Calculated properties

Within HSE06 hybrid DFT, Cu4Mg4NiO9 (space group Imm2) is found to have a calculated smallest valence-to-conduction band separation at the same k-point of 3.43 eV, a theoretical density of 5.28 g/cm^3 and an energy relative to the most stable decomposition products of 32 meV per atom.
Within DFT (PBEsol), B3AsO6 (space group P212121) is found to have a theoretical density of 2.25 g/cm^3 and an energy relative to the most stable decomposition products of 42 meV per atom.
trigonal CaIr2As2 (space group P3221) was studied in r2SCAN meta-GGA, where its formation energy equals -0.68 eV atom⁻¹.
Within HSE06 hybrid DFT, tetragonal Ba2InBi2F (space group P42/mcm) is found to have a calculated smallest valence-to-conduction band separation at the same k-point of 1.42 eV and a calculated Eg^SOC of 0.69 eV.
Within r²SCAN+rVV10, monoclinic KBiO3 (space group C2/m) (ISPIN = 1) is found to have a cell volume per atom of 17.3 Å³ per atom.
cubic BiTaO3 (space group Fd-3m) was studied in r2SCAN meta-GGA, where its cell volume per atom equals 15.0 Å³ per atom.
Within r²SCAN+U, Ba3Sr3Cu6Mn4O8S6 (space group P1) is found to have a cell volume per atom of 16.5 Å³ per atom.
cubic Sc3TaC3 (space group I4132) was studied in r²SCAN+rVV10, where its net magnetic moment μ equals 0.06 Bohr magnetons per atom.
hexagonal Ni6BP2 (space group P-62m) was studied in r2SCAN meta-GGA, where its formation energy equals -0.47 eV atom⁻¹.
Ca2Al2SiO7 (space group P212121) was studied in an estimate of Ce³⁺'s light (r²SCAN+U ΔSCF and a learned potential's force constants, scaled to measurement), where its predicted energy of the 5d–4f luminescence of Ce³⁺ equals 3.18 eV.
M-type GdTaO4 (space group C2/c) was studied in r2SCAN meta-GGA, where its lowest E_f (antisite pair) equals 2.78 eV.
A hydrogen interstitial defect in tetragonal Be2Si2C3 (space group P42/nmc) was studied in a hydrogen-like model (on r²SCAN's band mass) (remark: a hydrogen-like estimate), where its defect donor level below the conduction band edge equals 0.02 eV and its deepest defect energy level (above the VBM or below the CBM, whichever is closer) equals 0.02 eV.
Within r2SCAN meta-GGA, Na4Mg3CdH12 (space group P21/c) is found to have a bulk modulus B0 of 41 GPa.
Within r2SCAN meta-GGA, a (010)-oriented wolframite-type InVO4 surface (space group P2/c) (remark: on (010), nearest to In and O) is found to have a DFT-r2SCAN reaction barrier for H2 dissociation starting from the free molecule and clean surface of 0.23 eV, an Ea(H2* dissociation, r2SCAN) of 0.30 eV, an energy of the H2 dissociation transition state with the r2SCAN functional of 0.23 eV and a dissociative chemisorption energy of H2 with fragments on neighbouring sites at the r²SCAN level of -0.29 eV.
Within r2SCAN meta-GGA, Sc5Hf2Ta3Os10 (space group R-3m) is found to have a net magnetic moment μ of 0.00 Bohr magnetons per atom.
Within r2SCAN meta-GGA, a neutral missing indium atom in rhombohedral Mg9In14GeS32 (space group R3m) (μ_In at the In-rich limit) is found to have an E_form of 4.61 eV.
orthorhombic Ba4Pt4CdZn2In (space group P222) was studied in DFT (PBEsol), where its net magnetic moment μ equals 0.00 Bohr magnetons per atom.
Within r2SCAN meta-GGA, a (230)-oriented orthorhombic NiPt2Si3 surface (space group Pnma) (ISPIN = 1) is found to have a surface energy of 1.47 J m⁻².
When La2WO6 (Pmn21) is measured, the volume is 15.04 Å³/atom (298 K, diffraction). La2WO6 (space group Pmn21) was studied in HSE06 hybrid DFT, where its cell volume per atom equals 15.0 Å³ per atom.
tetragonal Ba3Y2O5Cl2 (space group I4/mmm) was studied in r2SCAN meta-GGA, where its G-modulus equals 35 GPa and its elastic modulus equals 90 GPa.
NbCuAg (space group P4/nmm) was studied in r2SCAN meta-GGA, where its net magnetic moment μ equals 0.00 Bohr magnetons per atom.
Measurements on PbTe (Fm-3m) find a formation enthalpy of -70.6 kJ/mol, or -0.366 eV per atom (at 298 K). Within r²SCAN+rVV10, zinc-blende PbTe is found to have a formation energy of -0.17 eV atom⁻¹.
rhombohedral NaHf2Be3 (space group R-3m) was studied in r2SCAN meta-GGA, where its calculated band gap equals 0.00 eV.
The (210) surface of Ba2TiTaO6 (space group Fm-3m) was studied in r2SCAN meta-GGA, where its surface energy equals 1.33 J m⁻².
Within r2SCAN meta-GGA, rhombohedral Zr3Bi2N2 (space group R-3m) is found to have a formation energy of -1.19 eV atom⁻¹.
Within r2SCAN meta-GGA, a (110)-oriented monoclinic AgCu2O4 surface (space group P21/c) is found to have a surface energy of 0.82 J m⁻².
Within r²SCAN+rVV10, cubic CsNaMoO4 (space group F-43m) is found to have a net magnetic moment μ of 0.00 Bohr magnetons per atom.
cubic Hg3Ge20Si3 (space group Pm-3n) was studied in r2SCAN meta-GGA, where its cell volume per atom equals 22.6 Å³ per atom.
Within r2SCAN meta-GGA, a (010)-oriented orthorhombic LiTaO3 surface (space group Pnma) is found to have an IP of 5.47 eV.
Experimentally, Sb2O3 (Fd-3m) has a band gap of 4.2 eV (senarmontite). Experimentally, Sb2O3 (Pccn) has a band gap of 3.32 eV (powder, UV-Vis diffuse reflectance). Within HSE06 hybrid DFT, cubic Sb2O3 (space group Fd-3m) is found to have a calculated smallest valence-to-conduction band separation at the same k-point of 4.33 eV and a calculated Eg^SOC of 4.01 eV.
Within G0W0 from r²SCAN, orthorhombic CaAl2ThO6 (space group Pmma) is found to have a calculated difference between the direct and fundamental G0W0 band gaps without excitonic effects of 0.02 eV.
Interstitial H in MoB (space group I41/amd) was studied in r2SCAN meta-GGA, where its binding energy of an extra hydrogen atom to the host lattice equals -1.33 eV, its relaxation volume of one H interstitial equals 2.7 Å3 and its change in total cell magnetisation on addition of one hydrogen atom equals 0.00 μ_B.